Compound & Space group & System & Method & Remark & Result & experiment \\
\hline
monoclinic Cr1 Rb1 S1 Te1 & Cm, No. 8 & - & PET-OMat-S (machine-learned potential) & - & volume 26.9 Å³/atom & - \\
monoclinic Ca2 F1 N2 & C2/c, No. 15 & +2% (001) biaxial strain & r2SCAN & - & lowest optical phonon at the zone centre (negative if imaginary) 142.3 cm⁻¹ & - \\
trigonal S1 Se2 Sr3 & P$\bar{3}$m1, No. 164 & at 1 gigapascals & HSE06 & - & computed band gap 3.11 eV & - \\
orthorhombic Au1 B2 Zr2 & Cmmm, No. 65 & - & HSE06 & - & computed band gap 0.00 eV & - \\
NbRuRhPt & Pmmm & on the lattice of MoRuRhPt & r2SCAN & - & electron-phonon coupling constant λ 0.242; electrons' mean free path at 300 K 14.44 nm & - \\
Sn2O3 & P21/c & on the lattice of Pb2O3 & r2SCAN & - & mean distance to the nearest neighbour 2.112 Å; mean distance from the Sn site to its 6 nearest neighbours 2.424 Å & - \\
Li3YP2 & P-3m1 & - & PET-OMAD-S (machine-learned potential) & - & volume 15.6 Å³/atom & - \\
tetragonal Li1 Mg1 Rb1 S2 & I$\bar{4}$m2, No. 119 & - & r2SCAN & - & volume 23.3 Å³/atom & - \\
Cd5SSe3Te & R3m & -1.2% uniaxial strain along [11-20] & PBEsol & - & energy relative to the unstrained cell 0.537 meV/atom; uniaxial stress, positive in tension -0.501 GPa & - \\
orthorhombic Ru1 Ta2 W2 & Fmmm, No. 69 & - & r2SCAN+D3(BJ)-ATM & - & volume 16.1 Å³/atom & - \\
MnRuPtAl & F-43m & - & PBEsol & - & energy of formation -0.51 eV/atom & - \\
rhombohedral H1 I1 O1 Zr1 & R$\bar{3}$m, No. 166 & at 2 gigapascals & PET-OMAD-S+D3(BJ) (machine-learned potential) & - & volume 14.4 Å³/atom & - \\
trigonal Hg1 Mg3 O4 & P3m1, No. 156 & - & HSEsol & - & computed smallest direct gap 1.374 eV & - \\
tetragonal Al2 B1 La1 Os2 & P4/mmm, No. 123 & - & BLYP & - & density of states within about 0.2 eV of the Fermi level 0.344 states/eV per atom & - \\
hexagonal Al1 Ga1 Y1 & P$\bar{6}$m2, No. 187 & - & GAM & doubtful: it relaxed to a cell whose proportions differ from the given one's by over 8% & lowest optical phonon at the zone centre (negative if imaginary) 108.7 cm⁻¹ & - \\
ZnCdN4F4 & C2/m & - & rVV10 & doubtful: the cell isn't fully relaxed & volume 15.2 Å³/atom & - \\
L12 TiPd$_{3}$ & - & -1.5% (111) biaxial strain & HSE06 & without LO-TO splitting & top optical phonon 242 cm-1 & - \\
orthorhombic Cr2 Mo1 Nb2 Ta1 & Cmmm, No. 65 & -1.2% (010) biaxial strain & CHGNet 0.3.0 (machine-learned potential) & - & energy relative to the unstrained cell 3.965 meV/atom; mean in-plane stress, positive in tension -3.540 GPa & - \\
rutile-type ZrO$_{2}$ & - & at 2 gigapascals & PBEsol & - & volume 12.6 Å³/atom & ZrO2 (P21/c) at ambient pressure: volume = 11.88 Å³/atom (diffraction) \\
tetragonal Ca1 Cu2 Ge1 Te4 & I$\bar{4}$2m, No. 121 & -0.8% (100) biaxial strain & HSE03 & - & volume 30.6 Å³/atom & - \\
orthorhombic Li2 O2 Pt1 & Immm, No. 71 & in the Li$_{2}$NiO$_{2}$ lattice & HSE06 & - & computed band gap 2.53 eV & - \\
Ag7TaO6 & R3 & - & OFR2 & - & computed band gap 0.38 eV & - \\
orthorhombic Mn2 Sn1 Te4 & Cmmm, No. 65 & - & HSE06 & not the ground state & energy of formation -0.43 eV/atom & - \\
bcc V & - & uniaxial strain ε = +0.75% along [111] & r2SCAN & - & resistivity times mean free path, ρλ (along c) 3.470 10⁻¹⁶ Ω m²; energy relative to the unstrained cell 0.223 meV/atom; uniaxial stress, positive in tension 0.466 GPa & - \\
2H-InAs & - & -4.5% biaxial strain in (0001), no Poisson relaxation & GFN1-xTB (tight binding) & - & energy relative to the unstrained cell 46.09 meV/atom; mean in-plane stress, positive in tension -6.420 GPa & - \\
trigonal Cd3 Hg2 Mg1 Te6 & P3m1, No. 156 & +3.6% [1$\bar{1}$00] uniaxial strain, lateral dimensions fixed & HSE06 & - & computed smallest direct gap 0.719 eV & - \\
orthorhombic Cu2 Sc1 Si2 & Fmmm, No. 69 & - & LDA & - & density of states within about 0.4 eV of the Fermi level 0.254 states/eV per atom & - \\
monoclinic Br4 Ge1 K2 & C2/m, No. 12 & +1% biaxial strain in (001), no Poisson relaxation & B3PW91 & - & computed band gap 3.53 eV & - \\
rhombohedral Bi1 Sb1 Se1 Te2 & R$\bar{3}$m, No. 166 & - & r2SCAN+rVV10 & - & lattice constant a 4.253 Å; lattice constant c 61.22 Å; density 6.909 g/cm³; mean distance to the nearest neighbour 3.014 Å & - \\
cubic Cu1 Pt1 Y2 & Fm$\bar{3}$m, No. 225 & in the Y$_{2}$PtAg lattice & PBEsol & - & density of states within about 0.2 eV of the Fermi level 0.657 states/eV per atom; mean Fermi velocity 5.322 10⁵ m/s & - \\
triclinic Br1 Cl1 N1 & P$\bar{1}$, No. 2 & +2.4% biaxial strain in (100), no Poisson relaxation & ωB97X & - & computed smallest direct gap 8.156 eV & - \\
MnCu2SnTe3Se & Cm & on the lattice of MgCu2SnTe3Se & PBEsol+DMFT & - & largest lasting moment of a d shell in the paramagnet 4.376 μB; largest instantaneous moment of a d shell 4.425 μB & - \\